Computed values

When HoOBr (#129) is calculated with r2SCAN+rVV10 (remark: 4f levels left out), the calculated bandgap energy is 4.85 eV. When KPt2Ga3 (#166) is calculated with HSE06+D3, the calculated bandgap energy is 0.00 eV. When Zr2FeP2 (#194) (no spin) is calculated with r²SCAN, the calculated bandgap energy is 0.00 eV. When Mg2SnS4 (Pnma) is calculated with r2SCANh, the calculated bandgap energy is 3.35 eV. In experiments on it, the band gap is 2.05 eV (orthorhombic, approximate). We ran r²SCAN on SrAl2O4 (#148) and found that its calculated bandgap energy is 4.03 eV. Measurements on SrAl2O4 (P21) find an optical gap of 6.5 eV (onset of fundamental absorption in VUV spectra). We ran r²SCAN on BaIn2O4 (#11) and found that its calculated bandgap energy is 2.81 eV. In the lab, BaIn2O4 (monoclinic, P21/c) shows a band gap of 2.8 eV (powder, diffuse reflectance). We ran r²SCAN on Mn4Al5Cr3O16 (#3) and found that its calculated bandgap energy is 2.43 eV. We ran r²SCAN on K3RhO4 (#121) and found that its calculated bandgap energy is 1.20 eV. When Li2CoCrO4 (R-3m) is calculated with r2SCAN+U, the calculated bandgap energy is 2.46 eV. We ran r2SCAN+rVV10 on BaNi3Zn5 (#63) and found that its calculated bandgap energy is 0.00 eV. When MgB2O4 (C2) is calculated with r2SCAN0, the calculated bandgap energy is 10.22 eV. When MnRuO4 (#109) is calculated with HSE06, the calculated bandgap energy is 1.24 eV.